## Ag6Cu (space group R-3)
r2SCAN results
V/N: 17 Å^3/atom

## MnZn12 (space group Im-3)
MACE-MPA-0 (machine-learned potential) results
V/N: 15 Å^3/atom

## CuTa2O6 (space group P-1, #2)
MACE-MPA-0 (machine-learned potential) results
remark: not the ground state
V/N: 13 Å^3/atom

## Rb2PdH4 (space group P4_2/mnm, #136)
SevenNet-l3i5 (machine-learned potential) results
V/N: 22 Å^3/atom
experiment: volume 20.60 Å³/atom (diffraction)

## HfZr3Ru4Co16 (space group P-43m, #215)
r2SCAN results
V/N: 13 Å^3/atom

## MnBe3Se4 (space group P-43m, #215)
PBEsol results
remark: not the ground state
V/N: 19 Å^3/atom

## Ca3Ag6Sn4Si2 (space group C2/m, #12)
r2SCAN results
V/N: 23 Å^3/atom

## SbS2 (space group C2/m, #12)
HSE06+D3 results
V/N: 24 Å^3/atom

## PtPdZn4 (space group C2/m, #12)
PBEsol results
V/N: 14 Å^3/atom

## MgPdAu6 (space group I4/mmm)
PBEsol results
V/N: 17 Å^3/atom

## Cs2CaCl2IBr (space group Cmcm, #63)
PBEsol results
V/N: 38 Å^3/atom

## Sr3In4Al2 (space group C2/m, #12)
PBEsol results
V/N: 28 Å^3/atom

## ScAuSn (space group P-62m, #189)
HSE06 results
V/N: 21 Å^3/atom
experiment: ScAuSn (F-43m): volume 22.04 Å³/atom (diffraction)

## Rb2CuAuI6 (space group I4/mmm, #139)
PET-OMat-S (machine-learned potential) results
V/N: 42 Å^3/atom

## Li2PbGeS2Se2 (space group P2)
r2SCAN results
V/N: 22 Å^3/atom

## Mn2CoBi3S6 (space group C2/m, #12)
PET-OMat-S (machine-learned potential) results
V/N: 21 Å^3/atom

## NbTa7Mo (space group Imm2, #44)
HSE06 results
V/N: 18 Å^3/atom

## Sr2PdGa3 (space group P-6m2, #187)
PET-MAD-S 1.6 (machine-learned potential) results
V/N: 25 Å^3/atom

## CdHg4Se4Te (space group I-4m2)
Stillinger-Weber (force field) results
V/N: 29 Å^3/atom

## Sc2As (space group P4/nmm, #129)
SevenNet-0 (machine-learned potential) results
V/N: 20 Å^3/atom

## MgNd2Ni2 (space group P4/mbm, #127)
PBEsol results
V/N: 20 Å^3/atom

## Rh5Al (space group Cmmm)
PET-OMat-S (machine-learned potential) results
V/N: 14 Å^3/atom

## Sc3HfZr2Ir6 (space group Cmmm, #65)
HSE06 results
V/N: 17 Å^3/atom

## Ba2Ag2Cu2Se3S (space group Cm)
r2SCAN results
V/N: 24 Å^3/atom

## In2AlP3 (space group Cm, #8)
PBEsol results
V/N: 24 Å^3/atom

## TaPtAl (space group F-43m)
EAM (force field) results
V/N: 19 Å^3/atom

## HfAuN (space group Pmmn, #59)
PBEsol results
V/N: 16 Å^3/atom

## Nb8Pt (space group Fmmm)
GFN1-xTB (tight binding) results
V/N: 18 Å^3/atom

## Pb4SnSSe4 (space group R3m, #160)
PBEsol results
V/N: 27 Å^3/atom

## wurtzite ZnTe
PET-OMAD-S (machine-learned potential) results
V/N: 28 Å^3/atom
experiment: volume 27.59 Å³/atom (diffraction)

## AgZn2AlO4 (space group Fmm2, #42)
MACE-MPA-0 (machine-learned potential) results
V/N: 13 Å^3/atom

## NaLiZnO2 (space group C2/m)
HSE06 results
V/N: 12 Å^3/atom